* MnCO3 (space group P2/c), spins parallel: DFT (PBEsol) largest spin moment on one atom 4.491 μB; vs observed: MnCO3 (calcite, R-3c): ordered moment 5 μB (for Mn)
* bcc Fe (space group No. 229), (110) biaxial strain, ε∥ = +3%, ε⊥ = 0: DFT-LDA density of states within about 0.2 eV of the Fermi level 0.992 states/eV per atom, mean Fermi velocity 4.031 10⁵ m/s, spin polarisation near the Fermi level 42.70 %, largest spin moment on one atom 2.100 μB, magnetocrystalline anisotropy (positive for an easy axis) -0.017 meV/atom, magnetocrystalline anisotropy per volume (positive for an easy axis) -0.249 MJ/m³; vs observed: unstrained Fe (bcc, Im-3m): ordered moment 2.2 μB (for Fe, 0 K, neutron diffraction); unstrained Fe (α, Im-3m): magnetic anisotropy constant 0.048 MJ/m³
* NbCo₄Al₃ (space group No. 123): HSE06 hybrid DFT computed band gap 0.00 eV
* KRuO₃ (space group No. 148), +1.5% isotropic strain within the (0001) plane: r2SCAN meta-GGA strain normal to the (0001) plane -0.962 %
* Cu₄AlInS₆ (space group No. 8), uniaxial strain ∥ [001]: +2%, transverse dimensions constant: HLE17 density of states within about 0.4 eV of the Fermi level 0.589 states/eV per atom
* Ir₅Ni (space group No. 38): MACE-MPA-0 (machine-learned potential) shear modulus (Hill average) 135.4 GPa, Young's modulus (Hill average) 358.9 GPa, Poisson's ratio (Hill average) 0.326, longitudinal speed of sound in a polycrystal 5.086 km/s, transverse speed of sound in a polycrystal 2.587 km/s, elastic Debye temperature 358.5 K
* Y₄PtAl₃ (space group No. 25), -3% isotropic strain within the (010) plane: MACE-MPA-0 (machine-learned potential) energy relative to the unstrained cell 11.89 meV/atom, mean in-plane stress, positive in tension -2.812 GPa
* TaV₂Ge₂ (space group No. 127), uniaxial [100] strain of +1%: MACE-MPA-0 (machine-learned potential) energy relative to the unstrained cell 1.098 meV/atom, uniaxial stress, positive in tension 2.344 GPa
* GaIn5As3Sb3 (space group Pmm2): r2SCAN meta-GGA longest distance from Sb to its first shell of neighbours 2.835 Å
* Ti₃ZrO (space group No. 221): MACE-MPA-0 (machine-learned potential) lowest optical phonon at the zone centre (negative if imaginary) 129.5 cm⁻¹
* rocksalt TaC (space group No. 225): rVV10 volume 11.5 Å³ per atom; vs observed: volume 11.04 Å³/atom (diffraction)
* Ba₂CoAgN (space group No. 123): BEEF-vdW volume 24.6 Å³ per atom
* LaPdSb₂ (space group No. 129): SevenNet-l3i5 (machine-learned potential) formation energy -0.90 eV per atom
* Mo₂Al₃ (space group No. 139), -2.4% isotropic strain within the (001) plane: r2SCAN meta-GGA lattice constant a 3.247 Å, lattice constant c 14.11 Å, density 6.093 g/cm³, mean distance to the nearest neighbour 2.661 Å, shortest distance from Al to its first shell of neighbours 2.643 Å, longest distance from Al to its first shell of neighbours 2.989 Å
* VSn₃Se₈ (space group No. 164): r2SCAN+SOC density of states within about 0.4 eV of the Fermi level 0.289 states/eV per atom, largest spin moment on one atom 1.717 μB, largest orbital moment on one atom, in size 0.046 μB
* MnGa₂BiO₈ (space group No. 65): DFT (PBEsol) (remark: without LO-TO splitting) highest zone-center phonon 728 cm⁻¹
* La₂Sc₂HfZrPt₄ (space group No. 21): AM05 density of states within about 0.2 eV of the Fermi level 0.783 states/eV per atom
* AlB₆As₇ (space group No. 146): DFT (PBEsol) computed band gap 1.06 eV
* Y₂Ga₂Sn₂N (space group No. 139): PET-MAD-S 1.6 (machine-learned potential) lowest optical phonon at the zone centre (negative if imaginary) 66.08 cm⁻¹
* OsBi6O12 (space group R-3), at 4 GPa: MACE-MPA-0 (machine-learned potential) volume 14.9 Å³ per atom
* BiNbO₄ (space group No. 13): r2SCAN meta-GGA lattice constant a 5.261 Å, lattice constant b 5.635 Å, lattice constant c 5.384 Å, density 7.656 g/cm³, mean distance to the nearest neighbour 1.996 Å, β of the conventional cell 96.07 °; vs observed: BiNbO4 (phase not stated): density 7.297 g/cm³ (from XRD lattice parameters)
* Zr₂Ni₃Si₄ (space group No. 164): MACE-MPA-0 (machine-learned potential) lowest optical phonon at the zone centre (negative if imaginary) 55.58 cm⁻¹
* Cu₃CdHfO₆ (space group No. 160): r2SCAN meta-GGA volume 12.9 Å³ per atom
* TiCrIr₆ (space group No. 187): r2SCAN meta-GGA bulk modulus 337 GPa
* ZrScP₄ (space group No. 191): BEEF-vdW volume 16.5 Å³ per atom
* InBPSb (space group P3m1), -2.4% uniaxial strain along [1-100]: MN15-L (remark: doubtful: the gap is so narrow that the bands may be crossed or inverted) computed band gap 0.14 eV
* TaCrAl₆ (space group No. 123): PET-OMat-S (machine-learned potential) formation energy -0.23 eV per atom
* 3R-TaSe₂, at p = 6 GPa: r2SCAN+D3(BJ) density of states within about 0.2 eV of the Fermi level 0.728 states/eV per atom, mean Fermi velocity 3.047 10⁵ m/s
* Ge3SeTe2 (space group Pmmn), +2.4% uniaxial strain along [100]: HSE06 hybrid DFT computed smallest direct gap 0.761 eV
* Sc4Ag4Te7Se (space group R3m): GW (G0W0 from r2SCAN) computed smallest direct gap 1.339 eV
* La₃Te₄ (space group No. 166), in the La₃Se₄ lattice: r2SCAN+rVV10 bulk modulus 80 GPa; vs observed: unstrained La3Te4 (I-43d): bulk modulus 50 GPa (experimental value quoted in Table 1)
* MnPtAl (space group P63/mmc): BEEF-vdW formation energy -0.65 eV per atom